Computed values

tetragonal TaNbRu2 (P4/mmm, no. 123) (ε_biax = -2.4% in the (001) plane) was studied in PET-OMat-S (machine-learned potential), where its lowest optical phonon at the zone centre (negative if imaginary) equals 101.9 cm⁻¹. monoclinic SiO2 (C2, no. 5) (ε_biax = +0.75% in the (001) plane) was studied in PBE (remark: doubtful), where its hole mass (harmonic mean over directions) equals 4.707 m_e. Within PBEsol, tetragonal Sr2HfSnO6 (I4/m, no. 87) (at the lattice parameters of Sr2SnRuO6) is found to have a mean distance to the nearest neighbour of 2.120 Å and a mean distance from the Hf site to its 6 nearest neighbours of 2.035 Å. Within r2SCAN, tetragonal Cd7Ge (P4/mmm, no. 123) is found to have a lattice constant a of 4.403 Å, a lattice constant c of 8.899 Å, a density of 8.274 g/cm³ and a mean distance to the nearest neighbour of 3.113 Å. Experiment gives CsPbI3 (Pnma) at ambient pressure a volume of 44.51 Å³/atom (295 K, diffraction). cubic CsPbI3 (at 4 gigapascals) was studied in r2SCAN+rVV10, where its volume equals 42.8 Å³/atom. trigonal SnSi2C3 (P3m1, no. 156) was studied in PW91 (remark: without LO-TO splitting), where its highest zone-center phonon frequency equals 851 cm-1. trigonal Pd3AgCuIn (P3m1, no. 156) (at the lattice parameters of Ni3AgCuIn) was studied in PBEsol, where its calculated band gap equals 0.00 eV. hexagonal BaAlSi (P-6m2, no. 187) (ε_biax = -0.5% in the (0001) plane) was studied in PBEsol, where its volume equals 26.7 Å³/atom. MnP-type NiSi (Pnma) (at 3 GPa) was studied in r2SCAN, where its longest distance from Si to its first shell of neighbours equals 2.632 Å and its change in volume equals -1.632 %. In experiments on Li3Bi (Fm-3m), the band gap is 0.7 eV (thermal gap). hexagonal Li3Bi (P63/mmc, no. 194) was studied in HSE06@PBE, where its calculated band gap equals 0.83 eV. Sr3VO4 (Pm-3m) was studied in r2SCAN, where its net magnetic moment equals 0.00 μB/atom. Within r2SCAN, hexagonal CaAgAs (P63/mmc, no. 194) (uniaxial strain ε = +2% along [11-20]) is found to have a lattice constant c of 7.773 Å, a density of 5.465 g/cm³, a mean distance to the nearest neighbour of 2.782 Å, a shortest distance from As to its first shell of neighbours of 2.582 Å, a longest distance from As to its first shell of neighbours of 2.595 Å and a mean transverse strain of -0.564 %. In experiments on NaMgSb (P4/nmm), the volume is 27.57 Å³/atom (diffraction). Within PBE, tetragonal NaMgSb (P4/nmm, no. 129) is found to have a volume of 27.8 Å³/atom. Within SCAN, monoclinic Ta5TiC3Si3 (Cm, no. 8) is found to have a calculated band gap of 0.00 eV. Within PBEsol, trigonal InScN2 (P3m1, no. 156) is found to have a static dielectric constant of 13.0. HgZnTe2 (P3m1) was studied in PET-OMat-S (machine-learned potential), where its volume equals 33.1 Å³/atom.